r2SCAN predicts that yttrium orthoaluminate (P3m1) ((0001) biaxial strain, ε = -1%) has an atomic volume of 12.1 A^3/atom. In the lab, unstrained YAlO3 (P63/mmc) shows a volume of 12.34 Å³/atom (diffraction).
r2SCAN+D3(BJ) predicts that Al6WO12 (R-3) has an atomic volume of 9.0 A^3/atom.
N12 predicts that TaIrNiAl (R3m) has an atomic volume of 14.0 A^3/atom.
HSE06 gives Sr2PtAl (R3m) (uniaxial [11-20] strain of -1%) an atomic volume of 34.2 A^3/atom.
SCAN+rVV10 gives hafnium disulfide (C2/m) an atomic volume of 21.8 A^3/atom.
LDA gives Ag2Ga2S3Te (C2) (-1.5% biaxial strain in the (001) plane) an atomic volume of 22.1 A^3/atom.
B3PW91 predicts that GaBPSb (I212121) has an atomic volume of 19.0 A^3/atom.
r2SCAN+rVV10 gives Mo3STe5 (P3m1) an atomic volume of 24.4 A^3/atom.
HSE06 predicts that ordered BaMg0.5Cd1.5Ge2 (C222) ((001) biaxial strain, ε = +0.5%) has an atomic volume of 25.2 A^3/atom.
PBEsol gives MgPt2Sn (I4/mmm) an atomic volume of 16.6 A^3/atom.
PBEsol predicts that InGa5As6 (P31m) has an atomic volume of 23.5 A^3/atom.
r2SCAN predicts that BiScO3 (R3c) has an atomic volume of 13.8 A^3/atom. In experiments on BiScO3 (C2), the volume is 13.73 Å³/atom (diffraction).